Simulation summary

[r2SCAN+rVV10] GeBrF3 [Cmc2_1, No. 36], under 3 GPa pressure: mean electron mass = 0.50 m_e
[r²SCAN] Mg2HfZrIr2Ga2 [P-4m2, No. 115]: energy of formation = -0.57 eV/atom
[HSE06] A15 Nb3Sn [Pm-3n], +2.4% uniaxial strain along [001]: volume = 18.5 Å³/atom; vs experiment: unstrained Nb3Sn (Pm-3n): volume = 18.49 Å³/atom (diffraction)
[r²SCAN] BaCaZnSe3 [Cm, No. 8]: energy of formation = -1.75 eV/atom
[LC-ωPBE] body-centered cubic SF6, under 2 GPa pressure: calculated band gap = 15.36 eV
[PET-OMat-S (machine-learned potential)] MoWFe2As4 [Pm]: volume = 15.6 Å³/atom
[r²SCAN] FeAg2CuO4 [P2/m]: density of states within about 0.2 eV of the Fermi level = 0.190 states/eV per atom, spin polarisation near the Fermi level = -21.61 %, largest spin moment on one atom = 1.740 μB
[BEEF-vdW] MoRu2Ni [P4/mmm, No. 123]: lowest optical phonon at the zone centre (negative if imaginary) = 108.8 cm⁻¹
[r²SCAN] Pt2ZnIn2 [P-3m1, No. 164], under 8 GPa pressure: bulk modulus = 174 GPa
[SCAN0] Ca3In2O5Se [P4/mmm, No. 123]: calculated smallest direct gap = 3.230 eV
[r²SCAN] AlB2-type HfB2 [P6/mmm, No. 191], uniaxial strain ∥ [0001]: +2%: volume = 10.0 Å³/atom; vs experiment: unstrained HfB2 (P6/mmm): volume = 9.90 Å³/atom (diffraction)
[HSE06] Mo2Ag2CoAl3 [P4mm, No. 99] (remark: doubtful): lowest optical phonon at the zone centre (negative if imaginary) = 89.99 cm⁻¹
[r2SCAN+rVV10] CuPbMg2O4 [Pmm2, No. 25]: net moment = 0.12 μB/atom
[optB88-vdW] Ir4Pt6Ni2CuAu3 [P1, No. 1]: density of states within about 0.4 eV of the Fermi level = 1.177 states/eV per atom
[PBEsol] Fe5Al3 [Immm, No. 71]: energy of formation = -0.28 eV/atom
[r²SCAN] Ge3Se4 [C2/m], -0.8% biaxial strain in the (010) plane: volume = 22.7 Å³/atom